Computed values

[r2SCAN+D3(BJ)] Ba₂GeI₆ (#166) (remark: doubtful): lattice constant c = 63.24 Å
[r2SCAN meta-GGA] AuCuY₁₀ (#139) (remark: doubtful: two programs disagree under PBEsol): lattice constant c = 28.56 Å
[r2SCAN meta-GGA] PbSe₂ (#140), -1.5% uniaxial strain along [100]: lattice constant c = 7.820 Å, density = 7.420 g/cm³, mean distance to the nearest neighbour = 2.644 Å, shortest distance from Se to its first shell of neighbours = 2.377 Å, longest distance from Se to its first shell of neighbours = 2.377 Å, mean transverse strain = 0.681 % [expt.: unstrained PbSe2 (I4/mcm): a = 6.427, c = 7.703 Å (powder X-ray diffraction)]
[r2SCAN meta-GGA] NbSbZr (#139), -2% biaxial strain in the (100) plane: lattice constant c = 14.69 Å, density = 8.072 g/cm³, mean distance to the nearest neighbour = 2.890 Å, shortest distance from Sb to its first shell of neighbours = 2.872 Å, longest distance from Sb to its first shell of neighbours = 2.951 Å, strain normal to the (100) plane = 3.033 %
[GGA-PBEsol] K2CsOBr (P4/mmm) (remark: doubtful): lattice constant c = 5.764 Å, mean distance from the Cs site to its 2 nearest neighbours = 2.882 Å
[r2SCAN meta-GGA] AlB2-type B₂Ti (#191), -1.5% uniaxial strain along [11-20]: lattice constant c = 3.232 Å, density = 4.569 g/cm³, mean distance to the nearest neighbour = 1.941 Å, shortest distance from Ti to its first shell of neighbours = 2.365 Å, longest distance from Ti to its first shell of neighbours = 2.382 Å, mean transverse strain = 0.210 % [expt.: unstrained B2Ti (AlB2 type, P6/mmm): density 4.52 g/cm³ (X-ray density); unstrained B2Ti (hexagonal, P6/mmm): c = 3.213 Å]
[r2SCAN meta-GGA] AlCo₃Y₂ (#166) (remark: doubtful: two programs disagree under PBEsol): lattice constant c = 11.58 Å
[r2SCAN meta-GGA] Hf₂S (#194), -1.2% biaxial strain in the (10-10) plane: lattice constant c = 11.60 Å, density = 11.26 g/cm³, mean distance to the nearest neighbour = 2.608 Å, shortest distance from Hf to its first shell of neighbours = 2.608 Å, longest distance from Hf to its first shell of neighbours = 2.617 Å, strain normal to the (10-10) plane = 1.074 % [expt.: unstrained Hf2S (P63/mmc): density 11 g/cm³ (x-ray); unstrained Hf2S (anti-2Ha-NbS2 type, P63/mmc): a = 3.37, c = 11.79 Å]
[r2SCAN meta-GGA] CuFSrTe (#129), +2.4% uniaxial strain along [100]: lattice constant c = 9.058 Å, density = 5.924 g/cm³, mean distance to the nearest neighbour = 2.577 Å, shortest distance from Cu to its first shell of neighbours = 2.654 Å, longest distance from Cu to its first shell of neighbours = 3.036 Å, mean transverse strain = -0.748 % [expt.: unstrained CuFSrTe (P4/nmm): a = 4.247, c = 9.2 Å (diffraction cell quoted from ICSD entry 183708)]
[HSE06+D3] N (#194), at 0.5 GPa (remark: doubtful: two programs disagree under rVV10): lattice constant c = 7.258 Å, shortest distance from N to its first shell of neighbours = 1.102 Å, longest distance from N to its first shell of neighbours = 1.102 Å, change in volume = -8.977 % [expt.: N2 (β, A3, P63/mmc) at ambient pressure: a = 4.04, c = 6.62 Å (40 K)]
[HSE06 hybrid DFT] Mg3BN3 (P63/mmc), +1.6% biaxial strain in the (10-10) plane: lattice constant c = 16.27 Å, density = 2.369 g/cm³, mean distance to the nearest neighbour = 1.748 Å, shortest distance from N to its first shell of neighbours = 1.340 Å, longest distance from N to its first shell of neighbours = 2.068 Å, strain normal to the (10-10) plane = -1.390 % [expt.: Mg3BN3 (hexagonal, Mg3BN3(I), low-pressure phase, P63/mmc): density 2.4 g/cm³ (calculated from lattice parameters); unstrained Mg3BN3 (P63/mmc): a = 3.545, c = 16.035 Å (diffraction)]
[r2SCAN meta-GGA] Al5P2AsSb2 (R3m) (remark: doubtful: two programs disagree under PBEsol): lattice constant c = 50.37 Å
[r2SCAN+D3(BJ)] t-Se (remark: doubtful: two programs disagree under rev-vdW-DF2): lattice constant c = 5.022 Å, mean distance to the nearest neighbour = 2.384 Å, shortest distance from Se to its first shell of neighbours = 2.384 Å, longest distance from Se to its first shell of neighbours = 2.384 Å [expt.: a = 4.36, c = 4.95 Å (gray (hexagonal))]
[r2SCAN meta-GGA] SiGe (P-4m2), +2% uniaxial strain along [100]: lattice constant c = 11.00 Å, density = 3.871 g/cm³, mean distance to the nearest neighbour = 2.398 Å, shortest distance from Ge to its first shell of neighbours = 2.402 Å, longest distance from Ge to its first shell of neighbours = 2.453 Å, mean transverse strain = -0.362 %
[r2SCAN meta-GGA] AlAsSZn (#160), +2% biaxial strain in the (10-10) plane: lattice constant c = 19.45 Å, density = 3.790 g/cm³, mean distance to the nearest neighbour = 2.376 Å, shortest distance from Al to its first shell of neighbours = 2.333 Å, longest distance from Al to its first shell of neighbours = 2.434 Å, strain normal to the (10-10) plane = -1.335 %
[r2SCAN meta-GGA] Al₂AuNb (#123), -1% biaxial strain in the (100) plane: lattice constant c = 3.720 Å, density = 8.966 g/cm³, mean distance to the nearest neighbour = 2.767 Å, shortest distance from Al to its first shell of neighbours = 2.767 Å, longest distance from Al to its first shell of neighbours = 2.926 Å, strain normal to the (100) plane = 0.925 %
[r2SCAN meta-GGA] CuO (P42/mmc), -1.6% uniaxial strain along [100]: lattice constant c = 5.146 Å, density = 6.202 g/cm³, mean distance to the nearest neighbour = 1.926 Å, shortest distance from Cu to its first shell of neighbours = 1.923 Å, longest distance from Cu to its first shell of neighbours = 1.937 Å, mean transverse strain = 0.406 % [expt.: unstrained CuO (C2/c): density 6.45 g/cm³ (298 K)]
[r2SCAN meta-GGA] Ni₂P₂Zr (#139), +0.5% biaxial strain in the (100) plane: lattice constant c = 9.505 Å, density = 6.925 g/cm³, mean distance to the nearest neighbour = 2.349 Å, shortest distance from Ni to its first shell of neighbours = 2.225 Å, longest distance from Ni to its first shell of neighbours = 2.235 Å, strain normal to the (100) plane = -0.381 %
[r2SCAN meta-GGA] AlCW₂ (#194), -2.25% biaxial strain in the (10-10) plane: lattice constant c = 13.36 Å, density = 13.15 g/cm³, mean distance to the nearest neighbour = 2.261 Å, shortest distance from Al to its first shell of neighbours = 2.723 Å, longest distance from Al to its first shell of neighbours = 3.012 Å, strain normal to the (10-10) plane = 2.079 %
[r2SCAN meta-GGA] Mg₂N₂Zn (#139), -1.2% biaxial strain in the (100) plane: lattice constant c = 12.01 Å, density = 4.067 g/cm³, mean distance to the nearest neighbour = 1.939 Å, shortest distance from N to its first shell of neighbours = 1.819 Å, longest distance from N to its first shell of neighbours = 1.819 Å, strain normal to the (100) plane = 0.314 %
[r2SCAN meta-GGA] CaLa₂Zn (#123), +0.8% biaxial strain in the (100) plane: lattice constant c = 9.166 Å, density = 4.635 g/cm³, mean distance to the nearest neighbour = 3.362 Å, shortest distance from Zn to its first shell of neighbours = 3.202 Å, longest distance from Zn to its first shell of neighbours = 3.202 Å, strain normal to the (100) plane = -0.622 %
[r2SCAN meta-GGA] Ga3Al2N4P (R3m), -0.5% biaxial strain in the (10-10) plane: lattice constant c = 40.54 Å, density = 4.684 g/cm³, mean distance to the nearest neighbour = 1.951 Å, shortest distance from N to its first shell of neighbours = 1.886 Å, longest distance from N to its first shell of neighbours = 1.986 Å, strain normal to the (10-10) plane = 0.360 %
[r2SCAN meta-GGA] MoN (#194), -1.2% biaxial strain in the (10-10) plane: lattice constant c = 11.26 Å, density = 9.286 g/cm³, mean distance to the nearest neighbour = 2.140 Å, shortest distance from Mo to its first shell of neighbours = 2.123 Å, longest distance from Mo to its first shell of neighbours = 2.199 Å, strain normal to the (10-10) plane = 0.852 % [expt.: unstrained MoN (hexagonal): density 9.2 g/cm³ (298 K)]
[r2SCAN meta-GGA] Au2SnSb (R-3m), +1.5% biaxial strain in the (11-20) plane: lattice constant c = 19.49 Å, density = 11.29 g/cm³, mean distance to the nearest neighbour = 2.840 Å, shortest distance from Sb to its first shell of neighbours = 2.843 Å, longest distance from Sb to its first shell of neighbours = 2.885 Å, strain normal to the (11-20) plane = -1.924 %
[r2SCAN meta-GGA] Li₂S (#62), -1% biaxial strain in the (100) plane (remark: doubtful: two programs disagree under PBEsol): lattice constant c = 7.151 Å, mean distance to the nearest neighbour = 2.409 Å
[r2SCAN meta-GGA] rhombohedral AlLaO₃ (#167), +2.4% biaxial strain in the (10-10) plane: lattice constant c = 13.41 Å, density = 6.319 g/cm³, mean distance to the nearest neighbour = 2.037 Å, shortest distance from Al to its first shell of neighbours = 1.899 Å, longest distance from Al to its first shell of neighbours = 1.944 Å, strain normal to the (10-10) plane = -1.458 % [expt.: unstrained AlLaO3 (perovskite, R-3c): density 6.532 g/cm³ (from unit-cell volume); unstrained AlLaO3 (rhombohedral perovskite, R-3c): c = 13.12 Å]
[r2SCAN meta-GGA] GaSiSrZn₂ (#107), +1.6% uniaxial strain along [100]: lattice constant c = 10.63 Å, density = 5.351 g/cm³, mean distance to the nearest neighbour = 2.673 Å, shortest distance from Ga to its first shell of neighbours = 2.482 Å, longest distance from Ga to its first shell of neighbours = 2.598 Å, mean transverse strain = -0.322 %
[r2SCAN meta-GGA] LaAuCuGa (R3m) (remark: doubtful: two programs disagree under PBEsol): lattice constant c = 15.17 Å
[r2SCAN meta-GGA] CuAu-ordered GaAlAs2 (P-4m2), -1.5% biaxial strain in the (100) plane: lattice constant c = 5.579 Å, density = 4.583 g/cm³, mean distance to the nearest neighbour = 2.431 Å, shortest distance from As to its first shell of neighbours = 2.428 Å, longest distance from As to its first shell of neighbours = 2.451 Å, strain normal to the (100) plane = 0.898 %
[HSE06 hybrid DFT] VGaF6 (R-3), +2.25% biaxial strain in the (0001) plane (remark: doubtful: two programs disagree under PBEsol): lattice constant c = 13.10 Å, mean distance to the nearest neighbour = 1.899 Å, shortest distance from F to its first shell of neighbours = 1.893 Å
[HSE06 hybrid DFT] GeO₄Zr (#88), +0.8% biaxial strain in the (100) plane: lattice constant c = 10.64 Å, density = 6.008 g/cm³, mean distance to the nearest neighbour = 1.832 Å, shortest distance from O to its first shell of neighbours = 1.770 Å, longest distance from O to its first shell of neighbours = 1.772 Å, strain normal to the (100) plane = -0.612 % [expt.: unstrained GeO4Zr (I41/a): a = 4.866, c = 10.55 Å]
[r2SCAN meta-GGA] tetragonal HfO₂, +1.2% biaxial strain in the (100) plane: lattice constant c = 5.265 Å, density = 10.35 g/cm³, mean distance to the nearest neighbour = 2.054 Å, shortest distance from O to its first shell of neighbours = 2.047 Å, longest distance from O to its first shell of neighbours = 2.067 Å, strain normal to the (100) plane = -0.949 % [expt.: unstrained HfO2 (phase not stated): density 10.2 g/cm³]